monoclinic TaTiW<sub>4</sub> (space group C2/m), uniaxial strain ε = +0.8% along [010] by GGA-PBEsol → average volume per atom 16.0 Å^3/atom
hexagonal lanthanum oxide by DFT-LDA → average volume per atom 15.8 Å^3/atom; vs measured: La2O3 (Ia-3): volume 18.62 Å³/atom (diffraction)
PbGe9 (space group I-4m2) by GGA-PBEsol → average volume per atom 24.4 Å^3/atom
rhombohedral Ba<sub>2</sub>SrLu<sub>4</sub>O<sub>9</sub> (space group R32) by r2SCAN meta-GGA → average volume per atom 16.0 Å^3/atom
trigonal RbAgSiCl<sub>6</sub> (space group P312) by WC → average volume per atom 28.9 Å^3/atom
tetragonal TiW<sub>2</sub>Al<sub>5</sub> (space group P4/mmm), uniaxial strain ε = +0.5% along [110] by BEEF-vdW → average volume per atom 15.4 Å^3/atom
cubic BaPbGe<sub>2</sub>O<sub>6</sub> (space group Fm-3m) by MACE-MPA-0 (machine-learned potential) → average volume per atom 12.3 Å^3/atom
orthorhombic TiWNi<sub>2</sub>Al<sub>4</sub> (space group Pmm2) by r2SCAN meta-GGA → average volume per atom 13.8 Å^3/atom
orthorhombic Fe<sub>5</sub>Ir (space group Cmmm), under 7.5 GPa by MACE-MPA-0 (machine-learned potential) → average volume per atom 12.1 Å^3/atom
tetragonal GdNiBi<sub>2</sub> (space group P4/nmm) by PET-OMat-S (machine-learned potential) → average volume per atom 24.7 Å^3/atom
tetragonal YScZnIn (space group P4/nmm) by r2SCAN meta-GGA → average volume per atom 22.5 Å^3/atom
tetragonal MnFePtNi<sub>9</sub> (space group P4mm), -2.4% isotropic strain within the (001) plane by GGA-PBEsol → average volume per atom 10.8 Å^3/atom
monoclinic barium bismuthate (space group C2/m), under 3 GPa by HSE06 hybrid DFT → average volume per atom 16.0 Å^3/atom; vs measured: BaBiO3 (C2/m) at ambient pressure: volume 16.42 Å³/atom (diffraction)
hexagonal TaGe (space group P6<sub>3</sub>/mmc) by r2SCAN meta-GGA → average volume per atom 16.7 Å^3/atom
Y5Mo2O12 (space group C2/m), +3% uniaxial strain along [100] by r2SCAN meta-GGA → average volume per atom 13.4 Å^3/atom; vs measured: unstrained Y5Mo2O12 (C2/m): volume 13.10 Å³/atom (diffraction)
tetragonal Fe<sub>2</sub>NiB (space group I-4), uniaxial strain ε = +4.5% along [100] by PET-OMat-S (machine-learned potential) → average volume per atom 9.6 Å^3/atom
cubic Ba<sub>2</sub>BiPO<sub>6</sub> (space group Fm-3m) by MACE-MPA-0 (machine-learned potential) → average volume per atom 14.1 Å^3/atom
hexagonal TiMoInC (space group P6<sub>3</sub>mc) by HSE03 → average volume per atom 14.5 Å^3/atom
triclinic C<sub>18</sub>H<sub>10</sub>Cl<sub>2</sub>O<sub>2</sub>S<sub>2</sub> (space group P-1) by rVV10 → average volume per atom 10.9 Å^3/atom; vs measured: volume 11.20 Å³/atom (130 K, diffraction)
monoclinic Mo<sub>2</sub>PtS<sub>6</sub> (space group C2/m), under 6 GPa by rVV10 → average volume per atom 17.8 Å^3/atom
In4SnSe8 (space group R3m), +1.5% uniaxial strain along [1-100] by GGA-PBEsol → average volume per atom 27.0 Å^3/atom
tetragonal Nb<sub>8</sub>Al (space group I4/mmm) by PET-OMAD-S (machine-learned potential) → average volume per atom 17.4 Å^3/atom
tetragonal Ti<sub>2</sub>Rh (space group I4/mmm), uniaxial strain ε = +1.5% along [001] by MS-PBEl → average volume per atom 15.4 Å^3/atom
hexagonal CsScS<sub>2</sub> (space group P6<sub>3</sub>/mmc) by GGA-PBEsol → average volume per atom 24.9 Å^3/atom
Ce2FeGe4 (space group Amm2), -2% uniaxial strain along [100] by MACE-MPA-0 (machine-learned potential) → average volume per atom 20.2 Å^3/atom
As4Cd5K2P2Zn3 (space group Fmm2, no. 42) by GGA-PBEsol → average volume per atom 23.2 Å^3/atom
tetragonal Li<sub>2</sub>ZnSnS<sub>4</sub> (space group P-42c) by r2SCAN meta-GGA → average volume per atom 21.2 Å^3/atom
orthorhombic RbTiPO<sub>5</sub> (space group Pna2<sub>1</sub>) by GGA-PBEsol → average volume per atom 13.9 Å^3/atom; vs measured: volume 13.91 Å³/atom (293 K, diffraction)
Y2Hf3ZrRh6 (space group I4mm) by PET-OMat-S (machine-learned potential) → average volume per atom 18.6 Å^3/atom
TaVSe4 (space group P2/m) by rev-vdW-DF2 → average volume per atom 21.1 Å^3/atom
monoclinic NbPtSe<sub>3</sub>Te (space group Cm) by r2SCAN+D3(BJ) → average volume per atom 23.4 Å^3/atom
orthorhombic BaRu<sub>2</sub>Ga<sub>5</sub> (space group Immm), +0.5% isotropic strain within the (001) plane by r2SCAN meta-GGA → average volume per atom 21.1 Å^3/atom